Computed values

CsLuS2 [R-3m, #166] / r2SCAN+rVV10 / density: 5.63 g/cm³ / energy above competing phases: -87 meV/atom / cohesive energy: 4.98 eV/atom
Ac3SbSe3 [R3c, #161] / HSEsol / volume: 30.1 Å³/atom
Cl4NbO4Re [C2, #5] / r2SCAN+rVV10 / volume: 20.9 Å³/atom
Sc3NiC4 [Immm] / GGA-PBE / formation energy: -0.44 eV/atom
Mg7V2O9 [P-31m] / GGA-PBE / density: 3.97 g/cm³ / energy above competing phases: 83 meV/atom / cohesive energy: 5.19 eV/atom
AuClSr [Pnma, #62] / r2SCAN+rVV10 / shear modulus: 14 GPa / Young's modulus: 37 GPa
Ni2O5S [I4_1/amd, #141] / a study of an altermagnet's splitting in HSE06 (with r2SCAN+U's k-mesh correction) / mean altermagnetic splitting in HSE06: 0.120 eV
Tl2MnGeSe4 [I-42m] / r2SCAN+rVV10 / density: 6.74 g/cm³ / energy above competing phases: -11 meV/atom / cohesive energy: 3.45 eV/atom
CaVO2(SO3) [P-1] / r²SCAN / net magnetic moment: 0.00 μB/atom
AlCuIr2Tb2 [C2/m, #12] / r²SCAN (remark: 4f moments left out) / net magnetic moment: 0.00 μB/atom
manganese(IV) oxide [P2_1/c, #14] / r²SCAN / largest atomic moment: 2.38 μB / magnetisation: 0.00 T / lead of parallel spins over the best other order: -46 meV per magnetic atom; vs experiment: MnO2 (P42/mnm): ordered moment = 2.34 μB (for Mn)
CoMnSn2Th [I4/mmm, #139] / r²SCAN / formation energy: -0.30 eV/atom